C7H6Cl2O3S (P-1): calculated and measured properties

### Volume
| source | value | notes |
|---|---|---|
| measured | 12.39 Å³/atom | 180 K, diffraction |
| r²SCAN+rVV10 | 11.91 Å³/atom | calculated |